Simulation summary

compound & space group & system & functional & remark & result & experimental value \\
\hline
h-BN-type magnesium oxide & - & -0.8% isotropic strain within the (11$\bar{2}$0) plane & HSE06@PBE & - & calculated band gap 4.92 eV & unstrained MgO (phase not stated): band gap = 7.8 eV (bulk value, approximate) \\
monoclinic Be$_{5}$ZnO$_{6}$ & Cm, no. 8 & -1% isotropic strain within the (001) plane & SevenNet-0+D3(BJ) (machine-learned potential) & - & volume 7.5 Å³ per atom & - \\
orthorhombic W$_{2}$MoVS$_{8}$ & Pmm2, no. 25 & under uniaxial strain of -2% in the [001] direction & PBE+D3(BJ) & - & lattice constant a 3.164 Å; lattice constant b 11.91 Å; lattice constant c 5.354 Å; density 6.343 g/cm³; mean distance to the nearest neighbour 2.367 Å; shortest distance from Mo to its first shell of neighbours 2.369 Å & - \\
tetragonal Ba$_{2}$ZrPbO$_{6}$ & P4/mmm, no. 123 & - & MACE-MPA-0 (machine-learned potential) & - & shear modulus (Hill average) 64.82 GPa; Young's modulus (Hill average) 164.6 GPa; elastic constant C11 223.3 GPa; elastic constant C12 66.90 GPa; elastic constant C13 67.65 GPa; elastic constant C33 220.8 GPa & - \\
cubic Fe$_{5}$Co$_{3}$ & Im$\bar{3}$m, no. 229 & +1.6% isotropic strain within the (001) plane & GGA-PBEsol & - & density 8.476 g/cm³; mean distance to the nearest neighbour 2.439 Å; shortest distance from Fe to its first shell of neighbours 2.439 Å; longest distance from Fe to its first shell of neighbours 2.439 Å; strain normal to the (001) plane -1.651 % & - \\
monoclinic Li$_{2}$MnO$_{3}$ & - & - & MACE-MPA-0 (machine-learned potential) & not the ground state & volume 8.7 Å³ per atom & volume = 8.32 Å³/atom (diffraction) \\
monoclinic KCrAs$_{2}$S$_{7}$ & C2, no. 5 & +2.4% isotropic strain within the (001) plane & GGA-PBEsol & - & magnetic moment 0.27 μB per atom & - \\
monoclinic CoCu & C2/m, no. 12 & shear strain of +3.38% between the [001] and [010] directions & GGA-PBE & - & density of states within about 0.2 eV of the Fermi level 0.989 states/eV per atom; mean Fermi velocity 2.603 10⁵ m/s; spin polarisation near the Fermi level -65.51 %; largest spin moment on one atom 1.596 μB; energy relative to the unstrained cell 2.854 meV/atom; shear stress 2.308 GPa & - \\
rhombohedral tungsten disulfide & - & - & GFN1-xTB (tight binding) & - & shear modulus (Hill average) 38.60 GPa; Young's modulus (Hill average) 95.93 GPa; elastic constant C11 207.2 GPa; elastic constant C12 39.98 GPa; elastic constant C13 15.34 GPa & WS2 (P63/mmc): Young's modulus = 302.4 GPa (monolayer) \\
TaPt3S6Se2 & P2/m & +1% biaxial strain in the (100) plane & GFN1-xTB (tight binding) & - & calculated band gap 0.00 eV & - \\
M'-YTaO4 & P2/c & -1% biaxial strain in the (010) plane & GLLB-SC & - & calculated smallest direct gap 7.029 eV & unstrained YTaO4 (C2/c): band gap = 5.0 eV (transmittance) \\
GeSi3 & Pmn21 & +3% biaxial strain in the (010) plane & GGA-PBEsol & - & energy relative to the unstrained cell 21.79 meV/atom; mean in-plane stress, positive in tension 5.474 GPa & - \\